First-principles data

DFT-LDA run on Si2CO6 (C2), neutral Si-on-C antisite, 36-atom supercell, elemental reference states (remark: doubtful) finished: formation enthalpy = -5.17 eV
r²SCANh run on CdHfO3 (cadmium hafnium oxide) (R3c), (11-20) facet, film thickness 11.0 Å finished: calculated minimum direct band gap = 3.627 eV
PET-OMAD-S (machine-learned potential) run on SnSi2CGe2 (100) surface (Imm2), film thickness 3.8 Å finished: E_surf = 0.98 J/m^2
MACE-MPA-0 (machine-learned potential) run on CrPI (R3m) (remark: doubtful: it includes the strain energy of another functional's geometry) finished: ΔH_f = 0.07 eV/atom
DFT-LDA run on corundum-type In2O3 (R-3c) finished: ΔH_f = -1.89 eV/atom [lab value: formation enthalpy -925.92 kJ/mol (α, 298 K)]
GGA-PBEsol run on AgCrSe2 (R3m), (11-20) surface, 3.8 Å film (remark: doubtful: it includes the strain energy of another functional's geometry) finished: E_surf = 0.48 J/m^2
GGA-PBEsol run on ordered PbSe0.8Te0.2 (110) surface (C2/m), film thickness 8.2 Å finished: calculated E_gap = 0.94 eV
HSE06 hybrid DFT run on Na2ThF6 (sodium thorium fluoride) (P-62m), (10-10) facet, film thickness 15.6 Å finished: calculated minimum direct band gap = 8.619 eV
GGA-PBE run on W-Ru compound WRu (P-6m2), neutral W-on-Ru antisite, in the ruthenium-rich limit, using a cell of 36 atoms (remark: doubtful: it includes the strain energy of another functional's geometry) finished: formation enthalpy = 0.99 eV
PW91 run on stannite SnHgCu2Se4 (I-42m), neutral Se-on-Sn antisite, supercell size: 32 atoms finished: calculated E_gap (HOMO-LUMO) = 0.000 eV
PBE+D3(BJ) run on Si2CGe (P3m1), Ga dopant on a Si site (next to 4 C), 6.25% Ga substitution (remark: doubtful) finished: density of electronic states g(E) within roughly 0.4 eV on either side of the Fermi level = 0.115 states/eV per atom
GGA-PBEsol run on CdHgZnTe3 (cadmium mercury zinc telluride) (Imm2), (100) facet, film thickness 4.5 Å finished: ionization potential (IP) = 5.14 eV
EAM (force field) run on gamma-Ni finished: V/N = 10.9 A^3/atom [lab value: volume 10.94 Å³/atom (293 K, diffraction)]
GGA-PBE run on Mo-Sn compound Mo3Sn (P63/mmc) (remark: doubtful: it includes the strain energy of another functional's geometry) finished: ΔH_f = 0.19 eV/atom
HSE03 run on AlN (F-43m), (110) surface, 4.7 Å film finished: calculated minimum direct band gap = 3.053 eV [lab value: AlN (F-43m): smallest direct gap 5.93 eV (film, spectroscopic ellipsometry)]
PBE+D3 run on CuAu-ordered In0.5Al0.5As, neutral As vacancy, referenced to the elemental phases, 32 atoms per supercell, biaxial ε_∥ = +2% in (001) (remark: doubtful: it includes the strain energy of another functional's geometry) finished: formation enthalpy = 3.32 eV
WC run on NiTi2, (111) film, about 10 Å thick, with Ta for the outermost Ti finished: calculated E_gap = 0.00 eV
GGA-PBEsol run on In2ScGaO6 (indium scandium gallium oxide) (R3) finished: B_0 = 179 GPa
r2SCAN meta-GGA run on Si (Ia-3), Al substitutional, sublattice concentration 1/32 finished: substitutional energy = 0.58 eV
PBE+D3(BJ) run on In2PSb (R3m) finished: density of electronic states g(E) within roughly 0.4 eV on either side of the Fermi level = 0.070 states/eV per atom
PET-MAD-S 1.6 (machine-learned potential) run on Li-Ag-In compound Li2AgIn (F-43m), neutral Ag-on-Li antisite (next to 4 Ag and 4 Li), 32-atom supercell, elemental reference states finished: formation enthalpy = 0.55 eV
r²SCAN+D3(BJ) run on NaLi3H4 (Pm-3m), neutral Li vacancy, 32-atom cell (remark: doubtful: the moment doesn't fit the electron count, so bands are partly filled on this k-mesh) finished: M_tot per cell = 0.875 μB, largest local magnetic moment (spin contribution) = 0.065 μB
GGA-PBEsol run on AlMoB MAB phase finished: density of electronic states g(E) within roughly 0.4 eV on either side of the Fermi level = 0.229 states/eV per atom
GGA-PBEsol run on ordered Zr0.5Ti0.5O2 (100) surface (I-4m2), film thickness 3.9 Å (remark: doubtful: it includes the strain energy of another functional's geometry) finished: E_surf = 0.65 J/m^2
GGA-PBEsol run on TaNbN2 (P-6) finished: cell parameter a = 5.188 Å, unit cell dimension c = 5.790 Å
SevenNet-0 (machine-learned potential) run on LaCoTe (F-43m) finished: V/N = 23.4 A^3/atom
HSE06@PBE run on ordered Cd0.5Zn0.5S (11-20) surface (R3m), film thickness 6.0 Å finished: calculated minimum direct band gap = 2.973 eV
r²SCAN+rVV10 run on Ta5Sb4 (tantalum antimonide) (I4/m) (remark: doubtful: it includes the strain energy of another functional's geometry) finished: ΔH_f = -0.21 eV/atom
PET-OMat-S+D3(BJ) (machine-learned potential) run on ordered Sb2Se1.5Te1.5 (Pm) finished: ΔH_f = -0.17 eV/atom
GGA-PBE run on ordered Ba0.5Sr0.5F2 (R-3m) finished: static dielectric constant ε_0 = 8.4
PET-MAD-S 1.6 (machine-learned potential) run on HfTaNbC3 (Imm2) finished: V/N = 11.5 A^3/atom
HSE06 hybrid DFT run on HgZnSeTe (11-20) surface (R3m), film thickness 8.8 Å finished: electron affinity = 4.02 eV